Computed values

HSE06 predicts that a (100) slab of tetragonal AgMgSn2Sr (space group I-4m2, no. 119) (6.9 Å slab) has a vacuum work function of 3.68 eV.
PBEsol+DMFT predicts that Co4Ni (space group I4/m) has a largest local d moment surviving at long times in the paramagnet of 0.873 Bohr magnetons, a highest instantaneous on-site magnetic moment of the d electrons of 1.645 Bohr magnetons and a mass enhancement m*/m of 2.435.
HSE06 gives a neutral Zn-on-Rh antisite in MgRh4Zn2Ge (space group P4/mmm) (32-atom cell) a DOS near EF (about ±0.4 eV) of 0.161 states/eV per atom.
DSH gives rhombohedral Ca3Gd4O9 (space group R3, no. 146) a calculated largest spacing between adjacent energy levels near the Fermi level of 6.378 eV, a calculated energy gap between occupied and unoccupied states of 6.378 eV and a highest spin moment of any atom of 6.979 Bohr magnetons.
HSE06+D3(BJ) gives triclinic As2ClCu2F9 (space group P1, no. 1) (well-separated dopants) (remark: not the ground state) a calculated energy gap between occupied and unoccupied states of 3.918 eV, a total magnetic moment per cell of 4 Bohr magnetons and a highest spin moment of any atom of 0.841 Bohr magnetons.
optB88-vdW gives a La-for-Y substitution (LaY) (site 3 of 3) in tetragonal AgMg4Y5 (space group P4/mmm, no. 123) (1 in every 20 substituted) (remark: doubtful: it includes the strain energy of another functional's geometry) an energy of substitution of 0.13 eV.
PBEsol+D3(BJ) predicts that a Si-for-P substitution (SiP) in orthorhombic Al8As6PSb (space group Pmm2, no. 25) (1 in every 4 substituted) (remark: doubtful: it includes the strain energy of another functional's geometry) has an energy of substitution of 2.18 eV.
PBEsol gives a Ca-for-La substitution (Ca_La) in tetragonal LaO4V (space group I41/amd, no. 141) (1 in every 6 substituted) an energy of substitution of 4.27 eV.
PBEsol gives an As-for-O substitution (AsO) in tetragonal Ba3N2NiO (space group P4/mmm, no. 123) (1 in every 4 substituted) (remark: doubtful: the moment doesn't fit the electron count, so bands are partly filled on this k-mesh) a DOS near EF (about ±0.4 eV) of 0.370 states/eV per atom, a spin polarization near EF of 28.14 %, a total magnetic moment per cell of 6.76 Bohr magnetons and a highest spin moment of any atom of 0.827 Bohr magnetons.
LDA gives Sn2GeTeSe3 (space group Cm) a DOS near EF (about ±0.4 eV) of 0.341 states/eV per atom, a G_VRH of 18.33 GPa, a VRH Young's modulus of 49.11 GPa, a maximum zone-centre vibrational frequency of the computational cell of 193.4 cm-1, a mixing enthalpy with respect to C2/m Sn2GeTe4 and C2/m Sn2GeSe4 of 6.392 meV/atom and a Poisson's ratio (Voigt–Reuss–Hill average) of 0.339.
PBEsol gives a (10-10) slab of hexagonal Bi2In6Ni (space group P-62m, no. 189) (13.8 Å slab) a surface formation energy of 0.42 J/m^2.
HSE06 predicts that a (100) slab of tetragonal Bi3La (space group I4/mmm, no. 139) (7.1 Å slab) has a vacuum work function of 3.95 eV.
TASK gives rhombohedral Cd3Mg2SeTe4 (space group R3m, no. 160) a harmonic average of the effective mass of holes over crystal directions of 0.413 mₑ.
HSE06 predicts that Lu substituting for Y in Y2ScAlO6 (space group P21/c) (1 in 8) has an energy of substitution of 0.23 eV.
DD-PBE0 gives a neutral He interstitial (He_i) in monoclinic AsBr2Ca4P (space group P2/m, no. 10) (32 atoms per supercell) a calculated largest spacing between adjacent energy levels near the Fermi level of 2.465 eV and a calculated energy gap between occupied and unoccupied states of 2.465 eV.
vdW-DF-cx gives Ni3V2O8 (space group Cmce) a highest spin moment of any atom of 1.491 Bohr magnetons. Experimentally, Ni3V2O8 (Cmce) has an ordered moment of 2.4 μB (single crystal, for Ni, 0.1 K, single-crystal neutron diffraction).
HSE06 gives monoclinic AlGaIn8P6Sb4 (space group C2, no. 5) a cell volume per atom of 28.0 Å3/atom.
HSE06 predicts that a (001) slab of orthorhombic BiMnO3 (space group Pnma, no. 62) (10.8 Å slab) has an electron affinity χ of 4.05 eV.
PET-MAD-S 1.6 (machine-learned potential) gives a (100) slab of orthorhombic AlCu2Se2Te (space group Cmc21, no. 36) (5.9 Å slab) a surface formation energy of 0.35 J/m^2.
HSE06 predicts that tetragonal C2CoSc (space group P4/nmm, no. 129) has a DOS near EF (about ±0.2 eV) of 0.091 states/eV per atom.
HSE12+SOC predicts that a (010) slab of monoclinic C4HfMoTa2 (space group C2/m, no. 12) (6.3 Å slab) has a vacuum work function of 4.02 eV.
SevenNet-l3i5 (machine-learned potential) gives trigonal O6Os2Sr (space group P-31m, no. 162) a bulk modulus K of 82 GPa.
HSE06 predicts that a neutral O vacancy (VO) in rhombohedral B2CoGaO6 (space group R-3, no. 148) (40-atom simulation cell, with respect to the elemental phases) (remark: doubtful: it includes the strain energy of another functional's geometry) has a formation enthalpy of 3.41 eV.
r2SCAN predicts that a (001) slab of monoclinic GdP5 (space group P21/m, no. 11) (5.2 Å slab) (remark: doubtful: the cells may differ in a second way, such as a distortion that only some of them made, so their differences needn't come from the stated change) has a magnetic moment of 1.23 μB per atom.
HISS+SOC gives a (11-20) slab of trigonal AuMgP (space group P3m1, no. 156) (10.3 Å slab) a calculated smallest valence-to-conduction band gap at the same k-point of 0.555 eV.
MACE-MPA-0 (machine-learned potential) predicts that orthorhombic Mo2Nb2Si10Ta (space group Fmmm, no. 69) has a bulk modulus K of 221 GPa.
HSE06 gives a (0001) slab of hexagonal Co4Ni3 (space group P63/m, no. 176) (4.0 Å slab) a calculated energy band gap of 0.00 eV.
r2SCAN predicts that Ni8Sb (space group I4/mmm) has a cell volume per atom of 11.4 Å3/atom.
LDA gives orthorhombic Cd5S3Se2 (space group Immm, no. 71) (remark: doubtful: it includes the strain energy of another functional's geometry) a formation energy per atom of -0.52 eV/atom.
LC-ωPBE gives a Mg-for-Be substitution (MgBe) in monoclinic BeF4Sr (space group P21/c, no. 14) (1 in every 8 substituted) a calculated largest spacing between adjacent energy levels near the Fermi level of 15.16 eV and a calculated energy gap between occupied and unoccupied states of 15.16 eV.
r2SCAN gives a Pb-for-In substitution (PbIn) in rhombohedral B2FeInO6 (space group R-3, no. 148) (1 in every 4 substituted) (remark: not the ground state) a length of lattice vector a of 4.765 Å, a cell parameter along the c axis of 15.18 Å, a doped-site bond distance d_avg, averaged over the 6 nearest neighbours of 2.314 Å and a ΔV_atom/V_atom of 2.266 %.
MACE-MPA-0 (machine-learned potential) predicts that tetragonal HfInScZn (space group P4mm, no. 99) (remark: without LO-TO splitting) has a highest phonon wavenumber at q = 0 (without LO–TO splitting) of 189 cm-1.